Computed values

Calculations on WC-type ZrTe with PBE yield a lowest zone-center optical phonon frequency (negative if imaginary) of 195.1 cm^-1.
With WC, we obtain for BSb in F-43m a mean atomic volume of 18 Å³/atom.
Calculations on delafossite AgInO2 in R-3m (+1% biaxial strain in the (0001) plane, other dimensions held) with PBEsol yield a strain energy of 1.703 meV/atom and a mean in-plane normal stress in the tension-positive convention of 2.371 GPa.
Calculations on Cu₂AgPt in I4̄m2, #119 with revPBE yield a near-Fermi-level density of states (DOS, window half-width ≈ 0.2 eV) of 0.341 states/eV per atom and a mean magnitude of the group velocity on the Fermi surface of 7.928 10⁵ m/s.
Calculations on AlTa in Pm3̄m, #221 with PBE yield a mean atomic volume of 17 Å³/atom.
Calculations on Zn₃MgTe₄ in P4̄3m, #215 with PET-OMAD-S (machine-learned potential) yield a mean atomic volume of 29 Å³/atom.
Calculations on ZnBeS₂ in P3m1, #156 (under uniaxial strain of +2% in the [0001] direction) with PBEsol yield a lattice constant a of 3.581 Å, a cell length c of 6.078 Å, a crystallographic density Dx of 3.408 g/cm³, a nearest-neighbor distance averaged over all atoms of 2.170 Å, a min. Be–1NN distance of 2.113 Å and a longest Be bond length in the first coordination shell of 2.175 Å.
With PBE, we obtain for Ge₃Si in P4̄m2, #115 (under uniaxial strain of +4.5% in the [001] direction) a mean atomic volume of 24 Å³/atom.
Calculations on hexagonal CdTe (P = 4.5 GPa) with PBEsol yield a Hill shear modulus of 10.61 GPa, a Young's modulus E in the Hill approximation of 30.11 GPa, a C11 of 75.79 GPa, a C12 of 57.38 GPa and a C13 of 49.73 GPa. In experiments on CdTe (F-43m) at ambient pressure, the shear modulus is 14.2 GPa and the Young's modulus is 36.5 GPa.
With LDA, we obtain for c-BN a mean atomic volume of 6 Å³/atom. As measured, it has a volume of 5.91 Å³/atom (diffraction).
With GLLB-SC, we obtain for rutile ZnF2 in P42/mnm (at 4 GPa) a calculated band gap of 6.7 eV. As measured, ZnF2 (P42/mnm) at ambient pressure has a band gap of 7.0 eV.
With PBEsol, we obtain for ilmenite-type TiCdO₃ a lowest zone-center optical phonon frequency (negative if imaginary) of 111.8 cm^-1, an average κL at 300 K of 5.731 W m⁻¹ K⁻¹, a κph(300 K) perpendicular to the c axis of 5.928 W m⁻¹ K⁻¹, a lattice contribution to the c-axis thermal conductivity at 300 K of 5.336 W m⁻¹ K⁻¹ and a mean phonon thermal conductivity κph at 300 K, excluding phonon-isotope scattering of 5.778 W m⁻¹ K⁻¹.